HSE06@PBE gives a nanosheet of InBr a calculated smallest direct gap of 3.092 eV.
DFT (LDA) predicts that orthorhombic TiZrO4 in Cmmm has a calculated smallest direct gap of 2.294 eV. Measurements on TiZrO4 (alloy, Pbcn) find a band gap of 3.65 eV (diffuse reflectance at room temperature).
PBE+D3 predicts that a nanosheet of BiSbTe3 (strained +1.5% along both in-plane axes) has an energy relative to the unstrained cell of 3.698 meV/atom and a mean in-plane stress, positive in tension of 1.171 N/m.
DFT-PBEsol gives orthorhombic AgCu5Al2 in Amm2 a volume of 12.7 Å³ per atom.
DFT-PBE gives trigonal MgHgO2 in P3m1 (remark: without LO-TO splitting) a highest zone-center phonon of 548 cm⁻¹.
MS2 predicts that wurtzite ZnS in P63mc has a volume of 19.6 Å³ per atom. In experiments on it, the volume is 19.81 Å³/atom (diffraction).
vdW-DF-cx predicts that orthorhombic CoAgSn8 in C222 has a density of states within about 0.2 eV of the Fermi level of 0.486 states/eV per atom.
DFT-PBEsol predicts that tetragonal ScYAl2O6 in P4/mmm (at 20 GPa) has a lattice constant a of 3.551 Å, a lattice constant c of 7.097 Å, a density of 5.267 g/cm³, a mean distance to the nearest neighbour of 1.915 Å and a mean distance from the Sc site to its 12 nearest neighbours of 2.496 Å.
vdW-DF-C09 predicts that TiBiFe2O6 in R3 has a density of states within about 0.2 eV of the Fermi level of 0.809 states/eV per atom, a spin polarisation near the Fermi level of 18.72 % and a largest spin moment on one atom of 3.658 μB.
PET-OMat-S (machine-learned potential) gives hexagonal Ba2AgAuBi2 in P-6m2 a bulk modulus of 34 GPa.
DFT-r2SCAN gives orthorhombic HfTi2TaSi4 in Pmmm a longest distance from Si to its first shell of neighbours of 2.998 Å.
DFT-PBEsol gives rock-salt AlAs in Fm-3m a density of states within about 0.2 eV of the Fermi level of 0.393 states/eV per atom, a mean Fermi velocity of 7.483 10⁵ m/s and an energy relative to the wurtzite structure of 198.6 meV/atom.